1. ordered BaPt3In0.5Ga0.5 (R-3m, No. 166): r2SCAN mean atomic volume 23 Å3/atom
2. Y6Bi5Sb (C2/m, No. 12): r²SCAN+rVV10 (remark: metallic, and in good metals electrons carry most of the heat) B/G ratio 1.63, compressional wave velocity 3.82 km/s, transverse sound velocity 2.22 km/s, average sound velocity 2.46 km/s, Debye temperature T_D 234 K, minimum lattice thermal conductivity 0.47 W/m-K
3. RbPb2F5 (Immm, No. 71): r2SCAN electron band mass 0.69 m_e
4. Mg8Rh2Pd (C2/m, No. 12): r2SCAN Bader partial charge averaged over Mg sites 1.45 e, Bader partial charge averaged over Rh sites -4.00 e, Bader partial charge averaged over Pd sites -3.59 e
5. LaRhCuAl5 (Imm2): r2SCAN nearest-neighbour bond length d(Cu–Al) 2.35 Å, nearest-neighbour bond length d(Rh–Al) 2.36 Å, nearest-neighbour bond length d(La–Cu) 3.19 Å
6. La2Cu7Zn3 (P2/m, No. 10): r2SCAN imaginary part of the dielectric constant due to interband transitions at 3 eV 9.9, imaginary part of the dielectric constant due to interband transitions at 5 eV 7.8
7. MnNbVO6 (P21/m, No. 11): r²SCAN+U shifted to the HSE06 gap n(0) 2.29, ion-clamped dielectric constant 5.24, real part of the complex refractive index at 589 nm 2.44, optical birefringence (λ → ∞) 0.212, birefringence (λ = 589 nm) 0.266, optical absorption edge at 1 μm⁻¹ (direct transitions only) 2.46 eV
8. Y3Al (Pm-3m): r2SCAN Fermi-level DOS projected onto Y 4d orbitals (per eV per Y atom) 0.90, Fermi-level DOS projected onto Al 3p orbitals (per eV per Al atom) 0.16
9. CoTh4Se2S (P2/m): r²SCAN+rVV10 mean atomic volume 25 Å3/atom
10. MgIr2O6 (P42/mnm, No. 136): r2SCAN magnetic moment per atom 0.0 Bohr magnetons per atom
11. BaCa2Zn2Sn2 (R-3m, No. 166): r2SCAN magnitude of C_Q(Ca) 0.735 MHz, highest Ca NQR frequency 0.157 MHz, principal EFG component V_zz at the Zn site 0.39 ×10²¹ V/m², EFG asymmetry parameter η at the Zn site 0.00, magnitude of C_Q(Zn) 1.15 MHz, highest Zn NQR frequency 0.344 MHz
12. GdURu2 (P4/mmm, No. 123): r2SCAN imaginary part of the dielectric constant due to interband transitions at 3 eV 24, imaginary part of the dielectric constant due to interband transitions at 5 eV 12
13. C6ON4 (P21/c, No. 14): r²SCAN+rVV10 Bader partial charge averaged over C sites 0.92 e, Bader partial charge averaged over O sites -0.85 e, Bader partial charge averaged over N sites -1.17 e
14. Sr2GdOsO6 (P21/c, No. 14): r2SCAN electron effective mass m_n* (density of states) 1.8 m_e, electron effective density of states (Nc) at 300 K 6.1e+19 cm⁻³, ΔE to next CB (same spin) 0.41 eV, hole effective mass 2.8 m_e, m*_DOS,h 3.7 m_e, 300 K effective density of valence-band states N_V 1.8e+20 cm⁻³
15. Hf2CS MAX phase: r2SCAN Hf 5d electron count per atom (filled states) 3.0, C 2p electron count per atom (filled states) 3.4, band center ε_2p − E_F of occupied C states -4.14 eV, S 3p electron count per atom (filled states) 4.6, band center ε_3p − E_F of occupied S states -5.69 eV
16. Ba2MgBi3 (Pnma, No. 62): r²SCAN+rVV10 Bader partial charge averaged over Ba sites 1.26 e, Bader partial charge averaged over Mg sites 1.46 e, Bader partial charge averaged over Bi sites -1.32 e
17. RbTiO(PO4) (Pna21): r2SCAN electron effective mass m_n* (density of states) 11 m_e, electron effective density of states (Nc) at 300 K 9.5e+20 cm⁻³, ΔE to next CB 0.00 eV, hole effective mass 8.8 m_e, m*_DOS,h 9.2 m_e, 300 K effective density of valence-band states N_V 7e+20 cm⁻³
18. Na2AgPbF6 (R3, No. 146): r2SCAN imaginary part of the dielectric constant due to interband transitions at 0.5 eV 3.2, imaginary part of the dielectric constant due to interband transitions at 0.75 eV 9.2, imaginary part of the dielectric constant due to interband transitions at 1 eV 0.39, imaginary part of the dielectric constant due to interband transitions at 1.25 eV 0.11, imaginary part of the dielectric constant due to interband transitions at 1.5 eV 0.55, imaginary part of the dielectric constant due to interband transitions at 2 eV 0.12
19. AuI7 (P-1, No. 2): r²SCAN+rVV10 hole effective mass at 13° from [1−11] 0.35 m_e, hole effective mass at 17° from [110] 1.3 m_e, hole effective mass at 2° from [1−1−1] 6.9 m_e
20. VMnAlC (P-3m1, No. 164): r2SCAN Bader volume averaged over V sites 10.1 Å³, Bader volume averaged over Mn sites 11.2 Å³, Bader volume averaged over Al sites 15.2 Å³, Bader volume averaged over C sites 9.8 Å³
21. YbGa4 (C2/m, No. 12): r2SCAN mean atomic volume 19 Å3/atom; vs experimental value: volume = 19.96 Å³/atom (293 K, diffraction)
22. LaMnGa6 (P4/mmm, No. 123): r2SCAN ħω_p 4.50 eV, Fermi velocity v_F (rms) 6.92 ×10⁵ m/s, electrical resistivity times electron MFP 18.2 ×10⁻¹⁶ Ω m², smallest intraband plasma frequency 4.10 eV, ω_p,max 4.68 eV, resistivity × MFP along the best axis 17.2 ×10⁻¹⁶ Ω m²
23. RbBiGeS4 (P21/c, No. 14): r²SCAN+rVV10 B/G ratio 1.51, compressional wave velocity 3.10 km/s, transverse sound velocity 1.84 km/s, average sound velocity 2.04 km/s, Debye temperature T_D 203 K, minimum lattice thermal conductivity 0.42 W/m-K
24. La3AuN (Pnma, No. 62): r²SCAN+rVV10 density of states at the Fermi energy 0.56 per eV per atom
25. Cs2Al2O(PO4)2 (P-1, No. 2): r2SCAN O 2p electron count per atom (filled states) 5.1, occupied O 2p band centre relative to the VBM -2.49 eV
26. Sc2ZrOs3Si3 (Amm2, No. 38): r2SCAN Si 3p electron count per atom (filled states) 3.0, band center ε_3p − E_F of occupied Si states -3.89 eV
27. Mg3Au4Al2 (C2/m, No. 12): r2SCAN mean atomic volume 18 Å3/atom
28. Ti3Ir2Pt (Cmmm): r2SCAN stiffness coefficient c11 321 GPa, stiffness coefficient c12 200 GPa, stiffness coefficient c13 173 GPa, stiffness coefficient c22 319 GPa, stiffness coefficient c23 175 GPa, stiffness coefficient c33 361 GPa
29. MoCr3N (Pm-3m, No. 221): r2SCAN unscreened Drude ħω_p 2.47 eV, lowest plasmon energy ħω_pl 10.11 eV, localized surface plasmon resonance quality factor −ε_1/ε_2 at 633 nm 0.14, solar absorptance α_s (opaque) 36 %, luminous transmittance of a 10 nm thick film 17 %, average interband ε₂ between 800 and 2500 nm 64
30. calcium magnesium orthosilicate olivine: r2SCAN m_e*[100] 0.47 m_e, electron m* (∥ b) 0.47 m_e, conduction-band effective mass along c 0.48 m_e
31. Fe3Pt12Al (P4/mmm, No. 123): r2SCAN principal EFG component V_zz at the Al site 0.09 ×10²¹ V/m², EFG asymmetry parameter η at the Al site 0.54, magnitude of C_Q(Al) 0.308 MHz, highest Al NQR frequency 0.088 MHz
32. Ni2PdNpO8 (Cmmm): r²SCAN+U Ni 3d electron count per atom (filled states) 8.1, band center ε_3d − E_F of occupied Ni states -3.20 eV, Pd 4d electron count per atom (filled states) 7.7, band center ε_4d − E_F of occupied Pd states -4.56 eV, Np 6d electron count per atom (filled states) 1.6, band center ε_6d − E_F of occupied Np states -4.22 eV